{"compound": "Gd₂SiI₂", "space_group": "P3̄m1", "method": "r²SCAN+rVV10", "calculated energy band gap [eV]": 0.24}
{"compound": "Lu₀.₉Bi₀.₁VO₄", "space_group": "I4₁/a", "system": "substitutionally disordered alloy", "method": "HSE", "calculated energy band gap [eV]": 3.76}
{"compound": "CaV₀.₇₅Sn₀.₂₅O₃", "space_group": "Pnma", "system": "substitutionally disordered alloy", "method": "HSE", "calculated energy band gap [eV]": 2.08}
{"compound": "GaInSb (75.6% Ga)", "space_group": "F4̄3m", "system": "substitutionally disordered alloy", "method": "HSE", "calculated energy band gap [eV]": 0.66}
{"compound": "AgAlTeS", "space_group": "I4̄2d", "system": "substitutionally disordered alloy", "method": "HSE", "calculated energy band gap [eV]": 2.00}
{"compound": "Hf₀.₉₅₂Pt₀.₀₄₈Se₂", "space_group": "P3̄m1", "system": "substitutionally disordered alloy", "method": "HSE", "calculated energy band gap [eV]": 1.19}
{"compound": "SrHf0.625Zr0.375O3", "space_group": "I4/mcm", "system": "random alloy", "method": "HSE", "remark": "The cell didn't keep the structure that is given, since the atoms of one kind of site moved 0.35 Å together, so its values are those of a distorted form", "calculated energy band gap [eV]": 5.57}
{"compound": "Ba₅SiO₄Br₆ (barium bromosilicate)", "space_group": "C2/c", "method": "r²SCAN+rVV10", "calculated energy band gap [eV]": 5.08}
{"compound": "(Y₀.₃₇₅Lu₀.₆₂₅)₂O₃", "space_group": "Ia3̄", "system": "substitutionally disordered alloy", "method": "HSE", "calculated energy band gap [eV]": 5.46}
{"compound": "LaLuO₃", "space_group": "Ia3̄", "system": "substitutionally disordered alloy", "method": "HSE", "calculated energy band gap [eV]": 4.96, "measured": "LaLuO3 (Ia-3): band gap 5.4 eV (film, photoconductivity threshold)"}
{"compound": "Y0.5La1.5O3", "space_group": "Ia-3", "system": "random alloy", "method": "HSE", "calculated energy band gap [eV]": 5.00}
{"compound": "SnMnBr₄", "space_group": "C2/m", "method": "r²SCAN+U+rVV10", "calculated energy band gap [eV]": 2.57}